{"compound": "NaCd13", "space_group": "Fm-3c", "method": "PW91", "remark": "doubtful", "electronic density of states near the Fermi level (within about 0.4 eV) [states/eV per atom]": 0.231}
{"compound": "LaRh2As2", "space_group": "P4/nmm", "system": "+1.5% biaxial strain in the (001) plane", "method": "r²SCAN", "V/N [Å3/atom]": 18.8}
{"compound": "ordered Hf0.5Ti0.5Cl4", "space_group": "P2", "system": "+3% uniaxial strain along [001], other dimensions held", "method": "HSE", "calculated minimum direct band gap [eV]": 3.733}
{"compound": "SnSSe", "space_group": "Cm", "system": "+2% biaxial strain in the (001) plane, other dimensions held", "method": "r2SCAN+D3(BJ)", "m_e* [m₀]": 0.41}
{"compound": "ordered Sc0.5Ga0.5NO4", "space_group": "P-4", "method": "MACE-MPA-0 (machine-learned potential)", "lowest Γ-point phonon frequency excluding acoustic modes (imaginary reported as negative) [cm⁻¹]": 19.94}
{"compound": "Sn3GeO4", "space_group": "Cm", "method": "SevenNet-l3i5 (machine-learned potential)", "remark": "doubtful: it includes the strain energy of another functional's geometry", "E_form [eV/atom]": -1.12}
{"compound": "Ta2Ru3Ni3", "space_group": "Pmmm", "method": "LAK", "V/N [Å3/atom]": 13.9}
{"compound": "Ba3AlAs3", "space_group": "Cmce", "system": "+4.5% biaxial strain in the (001) plane", "method": "GGA-PBEsol", "m_e* [m₀]": 0.65}
{"compound": "SnC (tin carbide)", "space_group": "P63mc", "method": "GGA-PBEsol", "unit-cell parameter a [angstrom]": 3.556, "unit-cell parameter c [angstrom]": 11.63, "D_calc [g/cm³]": 6.817, "average distance from each atom to its closest neighbor [angstrom]": 2.177}
{"compound": "ordered MoS1.75Se0.25", "space_group": "P3m1", "method": "HSE", "calculated minimum direct band gap [eV]": 1.828}
{"compound": "Cr2Sb2Ga2O9", "space_group": "Pbam", "method": "PBE+U", "V/N [Å3/atom]": 13.4}
{"compound": "K3TaO8", "space_group": "I-42m", "system": "+1.6% biaxial strain in the (001) plane", "method": "GGA-PBEsol", "reciprocal of the direction-averaged inverse hole effective mass [m₀]": 3.802, "strain energy E_s [meV atom⁻¹]": 1.854, "average in-plane stress (tensile positive) [GPa]": 1.452}
{"compound": "CdZn2STe2", "space_group": "Cm", "method": "r²SCAN", "lowest Γ-point phonon frequency excluding acoustic modes (imaginary reported as negative) [cm⁻¹]": 44.92}
{"compound": "GeBiGaTe4", "system": "freestanding sheet, on the lattice of GeBiSbTe4", "method": "GGA-PBEsol", "average distance from each atom to its closest neighbor [angstrom]": 2.888, "distance between the outermost atomic planes [angstrom]": 10.36, "average of the 6 shortest interatomic distances from the Ga site [angstrom]": 2.887}
{"compound": "Au2Cu3NiSn2", "space_group": "Pm", "method": "GGA-PBE", "shortest Cu–neighbor distance in the first coordination shell [angstrom]": 2.666, "distance from copper to the furthest atom in its first coordination sphere [angstrom]": 3.161}
{"compound": "alpha-quartz silica", "method": "BKS (force field)", "remark": "without LO-TO splitting", "highest optical phonon frequency at Γ [cm⁻¹]": 1228, "experiment": "highest zone-centre phonon = 1157 cm⁻¹ (1.5 K, infrared reflectivity fit)"}